We ran DD-RSH-CAM on CaLu₂O₄ [Fd-3m, No. 227] and found that its calculated E_gap is 7.12 eV. We ran r²SCAN+D4 on β-gallium(II) sulfide (+2.25% uniaxial deformation along [0001]) and found that its calculated E_gap is 2.11 eV. Experiment gives unstrained GaS (P63/mmc) a band gap of 2.55 eV (derivative of transmittance and reflectance spectra). When Ir2CoGa [P4/mmm] is calculated with PBEsol+SOC (remark: not the ground state), the calculated E_gap is 0.00 eV. We ran DFT-HSE06 on SnPb4SeTe4 [C2/m] (-1% uniaxial strain along [001]) and found that its calculated E_gap is 0.74 eV. We ran DFT-HSE06 on Zn₂PbO₄ [Cmmm, No. 65] and found that its calculated E_gap is 1.49 eV. When CsRb₂KH₄ [P4/mmm, No. 123] (-4.5% equibiaxial strain in (001)) is calculated with DFT-r2SCAN, the calculated E_gap is 2.51 eV. When magnesium sulfide (MgS) [R3m, No. 160] is calculated with GW (G0W0 from r²SCAN), the calculated E_gap is 5.45 eV. We ran sX-LDA on AuGaSe2 [P1] and found that its calculated E_gap is 1.09 eV. We ran DFT-HSE06 on Sc₂InAl₃N₆ [P3m1, No. 156] (keeping the Sc₂GaAl₃N₆ lattice) and found that its calculated E_gap is 2.33 eV. When VW₃CN₃ [P3m1, No. 156] is calculated with vdW-DF2, the calculated E_gap is 0.00 eV. When In₄P₂AsSb [P3m1, No. 156] (under 4 GPa pressure) is calculated with HSE12s, the calculated E_gap is 0.18 eV. We ran DFT-HSE06 on LaRuRh₂B [P4/mmm, No. 123] and found that its calculated E_gap is 0.00 eV. We ran SOGGA11-X on orthorhombic indium vanadate and found that its calculated E_gap is 6.99 eV. We ran DFT-HSE06 on NaAgAl₂S₄ [I-4, No. 82] and found that its calculated E_gap is 3.57 eV. We ran r²SCAN+rVV10 on Tl₂Pb₂S₃ [C2/m, No. 12] (+1% equibiaxial strain in (001)) and found that its calculated E_gap is 0.59 eV. When In₃Ga₄P₆As [R3m, No. 160] (+3% biaxial strain in (0001), no Poisson relaxation) is calculated with DFT-HSE06, the calculated E_gap is 1.15 eV. We ran HSEsol on NiPd3Si8 [Pm-3m] and found that its calculated E_gap is 0.00 eV. When NbTeS₄ [C2/m, No. 12] is calculated with rVV10, the calculated E_gap is 0.00 eV. When YCuAs [P6₃/mmc, No. 194] is calculated with DFT-HSE06, the calculated E_gap is 0.00 eV. We ran DFT-HSE06 on ordered Ge₀.₇₅Si₀.₂₅O₂ [Immm, No. 71] and found that its calculated E_gap is 4.47 eV. We ran DD-PBE0 on BaZrAsPO₈ [Cm, No. 8] and found that its calculated E_gap is 7.76 eV. When rock-salt zinc oxide [Fm-3m, No. 225] is calculated with DFT-PBEsol (remark: doubtful), the calculated E_gap is 0.81 eV. Experiment gives ZnO (wurtzite, P63mc) a band gap of 3.2 eV. When BeZn₃Se₄ [R3m, No. 160] is calculated with CAM-B3LYP+SOC, the calculated E_gap is 5.19 eV. When Sc₂SSe₂ [Immm, No. 71] is calculated with M06-SX, the calculated E_gap is 1.50 eV.